1. Y₆Rh₅Cu [Cmmm, #65], (010) slab, 7.2 Å thick film: N12 (remark: doubtful) average DOS within approximately ±0.2 eV of the Fermi level 0.689 states/eV per atom
2. cotunnite-type manganese difluoride, (001) slab, 10.3 Å thick film: DFT-r2SCAN (remark: not the ground state) ionization potential 5.83 eV
3. Li₂VGeO₅ [P4/nmm, #129]: PBEsol+U maximum site-projected spin moment 1.022 Bohr magnetons
4. In₂Ga₄Te₃S₃, 2D form: DFT-HSE06 (remark: doubtful) ionization potential 6.05 eV
5. L10 CoNi [P4/mmm, #123]: DFT (LDA) average DOS within approximately ±0.2 eV of the Fermi level 1.183 states/eV per atom, mean Fermi speed 3.057 10⁵ m/s, DOS spin polarization near E_F -72.88 %, maximum site-projected spin moment 1.594 Bohr magnetons [experiment: CoNi (alloy, Fm-3m): ordered moment 1.8 μB (for Co, neutron diffuse scattering)]
6. Ti₄CoCu₃ [P4mm, #99]: vdW-DF-cx average DOS within approximately ±0.4 eV of the Fermi level 0.914 states/eV per atom
7. cobalt (Co) [Fm3̄m, #225], (111) slab, 10.0 Å thick film: DFT (LDA) work function 5.47 eV [experiment: Co (fcc, Fm-3m): work function 5 eV]
8. molybdenum nitride trichloride (MoNCl₃) [P1̄, #2], neutral nitrogen vacancy (site 2 of 2), 40-atom simulation cell, with respect to the elemental phases: DFT-r2SCAN (remark: doubtful: it includes the strain energy of another functional's geometry) defect formation energy 0.69 eV
9. Ti₄NbGe₃ [I4/mcm, #140], (101) slab, 9.0 Å thick film: DFT-HSE06 average DOS within approximately ±0.2 eV of the Fermi level 0.543 states/eV per atom
10. MnNiP [P4/nmm, #129], (001) slab, 11.6 Å thick film: r2SCAN+rVV10 surface energy per unit area 1.37 J/m2
11. Mg₂Ga [P31m, #157], neutral magnesium antisite on the gallium site (site 2 of 2), 54-site supercell: DFT-PBEsol average DOS within approximately ±0.4 eV of the Fermi level 0.344 states/eV per atom
12. α-V2O5 [Pmmn], Au substituting for V, 1 in 8: BLYP+U net spin magnetisation per cell 2.002 Bohr magnetons, maximum site-projected spin moment 0.862 Bohr magnetons
13. TaRuRh₂ [P4/mmm, #123], iridium on the ruthenium site, 1 out of 8: HSEsol average DOS within approximately ±0.4 eV of the Fermi level 0.469 states/eV per atom
14. frankdicksonite (barium fluoride), (110) slab, 8.7 Å thick film: DFT-PBEsol ionization potential 6.54 eV
15. InGa₅N₅Sb [P3m1, #156], phosphorus on the nitrogen site (site 3 of 5), 1 out of 15: DFT-PBEsol energy of substitution 0.97 eV
16. MgRu₂Ge₂ [I4/mmm, #139]: DFT-r2SCAN average DOS within approximately ±0.2 eV of the Fermi level 0.220 states/eV per atom
17. LiBeN [P2₁/c, #14], (001) slab, 7.1 Å thick film: DFT-PBEsol surface energy per unit area 2.58 J/m2
18. Ag₂SiS₃ [P2₁/c, #14], selenium on the sulfur site (site 3 of 3), 1 out of 12: r2SCAN+D3(BJ) (remark: doubtful: it includes the strain energy of another functional's geometry) energy of substitution 0.42 eV
19. vanadium monosulfide (VS) [P6̄m2, #187], (112̄0) slab, 6.2 Å thick film: PBEsol+DMFT largest paramagnetic-state d-shell local moment at long times 1.882 Bohr magnetons, max. instantaneous d moment 2.497 Bohr magnetons
20. Ru₄Rh₅ [I4/mmm, #139]: DFT-PBEsol elastic stiffness coefficient c33 515.6 GPa, elastic stiffness coefficient c44 244.9 GPa, polycrystalline Poisson's ratio ν (Hill average) 0.239, longitudinal wave speed c_L in a polycrystal 6.779 km/s, polycrystalline shear wave velocity 3.968 km/s, θ_D^el 551.0 K
21. YPdAuAg [I4̄m2, #119]: DFT-PBEsol lowest zone-center optical phonon frequency (negative if imaginary) 99.73 cm-1
22. Mg₄Zr₅ [I4/mmm, #139], (100) slab, 14.1 Å thick film: DFT (LDA) work function 3.53 eV
23. BaMnCO₃F₂ [P6₃/m, #176], chlorine on the oxygen site, 1 out of 18: r2SCAN+rVV10 energy of substitution 5.08 eV
24. V₂SeS₃H₂ [Pm, #6]: vdW-DF2 formation energy -0.55 eV atom⁻¹